Calculations on Y$_{2}$OsNiGe$_{4}$ in Amm2, No. 38 with vdW-DF2 yield a cell volume per atom of 20.6 Å³ per atom.
With MACE-MPA-0 (machine-learned potential), we obtain for ZrCoNi$_{6}$ in P4/mmm, No. 123 an elastic tensor component C$_{44}$ of 114.2 GPa, a ν$_{H}$ of 0.318, a longitudinal sound velocity v$_{l}$ (polycrystalline) of 5.840 km/s, a transverse wave speed c$_{T}$ in a polycrystalline solid of 3.017 km/s and an elastic Debye temperature θ$_{D}$ of 437.3 K.
Experiment gives MnSO4 (Cmcm) an ordered moment of 4.8 μB (for Mn, 4.2 K, neutron powder diffraction). With optB86b-vdW, we obtain for α-manganese sulfate a highest spin magnetic moment among all atomic sites of 4.532 μB.
Calculations on ReWMo$_{2}$Se$_{8}$ in Imm2, No. 44 with r2SCAN+D3(BJ) yield a density ρ of 8.083 g/cc, a mean nearest-neighbor separation of 2.516 angstrom, a cell length a of 3.286 angstrom, a b lattice parameter of 26.06 angstrom, a length of lattice vector c of 5.728 angstrom and an average distance from the Re site to its 6 nearest neighbors of 2.516 angstrom.
With PET-OMat-S (machine-learned potential), we obtain for InN in P42/mnm (-1.5% biaxial strain in the (001) plane) an energy relative to the unstrained structure of 3.975 meV/atom and an average in-plane normal stress (+ tensile, − compressive) of -2.446 GPa.
With MACE-MPA-0 (machine-learned potential), we obtain for Mg2Ge in P4/nmm an energy per atom referenced to the Fm$\bar{3}$m structure of 87.79 meV/atom.
As measured, ZnGa2Se4 (phase not stated) has a band gap of 2.2 eV (298 K, approximate). Calculations on zinc gallium selenide in Fd$\bar{3}$m, No. 227 with r2SCAN0 yield a calculated band gap of 2.38 eV.
With HSE06 hybrid DFT, we obtain for TaNbPdTe$_{6}$ in Cm, No. 8 a calculated band gap of 0.00 eV.
With PET-MAD-S 1.6 (machine-learned potential), we obtain for W3TiC2Ge2 in P3m1 a cell volume per atom of 13.1 Å³ per atom.
Calculations on SbInF$_{6}$ in R$\bar{3}$, No. 148 (-0.75% biaxial strain in the (0001) plane) with DFT (PBEsol) yield a cell volume per atom of 17.0 Å³ per atom.
Calculations on Sr$_{4}$CrFeO$_{6}$ in C2/m, No. 12 (-0.8% uniaxial strain along [001]) with DFT (PBEsol) yield a net magnetization of 0.13 μB/atom.
Calculations on FePt2Ag in P4/mmm with DFT (PBEsol) yield a net magnetization of 0.87 μB/atom.